First-principles data

When BaMnSO (P21/m) is calculated with DD-RSH-CAM, the magnetic moment is 0.00 μB/atom.
We ran HSE06 hybrid DFT on tau-MnAl (P4/mmm) (+0.5% uniaxial strain along [100]) and found that its magnetic moment is 1.84 μB/atom.
We ran DFT (PBEsol) on Fe8Ga2AlZn (P-1, #2) and found that its magnetic moment is 1.45 μB/atom.
When Cu2MnZrTe4 (Fmm2) is calculated with HSE06 hybrid DFT, the magnetic moment is 0.00 μB/atom.
When Y2Mn3RuSi4 (C222, #21) is calculated with HISS, the magnetic moment is 1.25 μB/atom.
When Fr2MoCuI6 (Fm-3m, #225) (P = 0.5 GPa) is calculated with HSE06 hybrid DFT (remark: not the ground state), the magnetic moment is 0.30 μB/atom.
When HfV2O4 (I41/amd, #141) is calculated with TASK, the magnetic moment is 0.00 μB/atom.
When isoferroplatinum (FePt3) ([110] axis strained uniaxially by +1.5%) is calculated with AM05 (remark: not the ground state), the magnetic moment is 1.08 μB/atom. As measured, unstrained Fe0.25Pt0.75 (alloy, Fm-3m) has a saturation moment per atom of 0.94 μB (4.2 K, magnetization).
When VRuAgZn (F-43m, #216) is calculated with HSEsol, the magnetic moment is 0.48 μB/atom.
We ran r2SCAN meta-GGA on MnGa4 (Im-3m, #229) and found that its magnetic moment is 0.00 μB/atom.
When LaMnSbO6 (P312, #149) (under biaxial strain of -3% in the (10-10) plane) is calculated with mTASK, the magnetic moment is 0.33 μB/atom.
When MnCoNiMg (F-43m, #216) is calculated with r2SCAN meta-GGA, the magnetic moment is 1.18 μB/atom.